Calculations on yttrium fluoride (YF₃) (Pm3̄m, No. 221) with DFT-PBEsol yield a static dielectric constant of 6.3. Experiment gives YF3 (Pnma) a static permittivity of 9.723 (along b, 295 K, polarized infrared reflectance).
Calculations on B1 zinc oxide with DFT-PBE yield a static dielectric constant of 30.2. Experiment gives ZnO (P63mc) a static permittivity of 8.8 (298 K).